NaCuHgTe<sub>2</sub> (space group P-4m2) was studied in SCAN, where its cell volume per atom equals 28 Å³/atom.
TiNbAl<sub>6</sub> (space group C2/m) (at a pressure of 8 GPa) was studied in SevenNet-l3i5 (machine-learned potential), where its cell volume per atom equals 15 Å³/atom.
Au<sub>2</sub>InGaO<sub>4</sub> (space group C2/m) was studied in MACE-MPA-0 (machine-learned potential), where its cell volume per atom equals 14 Å³/atom.
Within DFT (LDA), K<sub>3</sub>As (space group P6<sub>3</sub>/mmc) is found to have a cell volume per atom of 34 Å³/atom. In experiments on it, the volume is 36.99 Å³/atom (diffraction).
Within MACE-MPA-0+D3(BJ) (machine-learned potential), HgZnTe<sub>2</sub> (space group P3m1) is found to have a cell volume per atom of 32 Å³/atom.
Within r2SCAN+D3(BJ), WNb2ReS8 (space group Pmm2) (-1% biaxial strain in the (001) plane) is found to have a cell volume per atom of 18 Å³/atom.
Within WC, GaAlO3 (space group Pm-3m) is found to have a cell volume per atom of 10 Å³/atom.
Within PBE+D3, Ba<sub>3</sub>In<sub>2</sub>O<sub>3</sub>S<sub>3</sub> (space group Imm2) is found to have a cell volume per atom of 24 Å³/atom.